DFT results

tetragonal HgBa$_{2}$CuO$_{4}$ (P4/mmm, tetragonal) (uniaxially strained by +1.5% along [100]) was studied in MACE-MPA-0 (machine-learned potential), where its mean atomic volume equals 19.1 Å3/atom.
Within DFT-LDA, rhombohedral Cd$_{5}$S$_{2}$SeTe$_{2}$ (R3m, rhombohedral) is found to have a mean atomic volume of 27.6 Å3/atom.
Within DFT (PBE), tetragonal ordered Ge$_{0.75}$Sn$_{0.25}$ (P$\bar{4}$m2, tetragonal) is found to have a mean atomic volume of 26.9 Å3/atom.
tetragonal Al$_{2}$NAs (P$\bar{4}$m2, tetragonal) was studied in DFT (PBEsol), where its mean atomic volume equals 15.6 Å3/atom.
rhombohedral Hf$_{3}$GeO$_{8}$ (R$\bar{3}$, rhombohedral) was studied in PET-OMAD-S+D3(BJ) (machine-learned potential) (remark: doubtful), where its mean atomic volume equals 10.4 Å3/atom.
Within DFT (PBE), α-Sn (Fd-3m) is found to have a mean atomic volume of 37.4 Å3/atom. Experimentally, it has a volume of 34.19 Å³/atom (diffraction).
rock-salt PbSe (Fm-3m) was studied in r2SCAN meta-GGA, where its mean atomic volume equals 29.5 Å3/atom. Experimentally, PbSe (Fm-3m) has a volume of 28.67 Å³/atom (298 K, diffraction).
Within GFN1-xTB (tight binding), monoclinic In$_{2}$Al$_{3}$NP$_{4}$ (Cm, monoclinic) is found to have a mean atomic volume of 21.2 Å3/atom.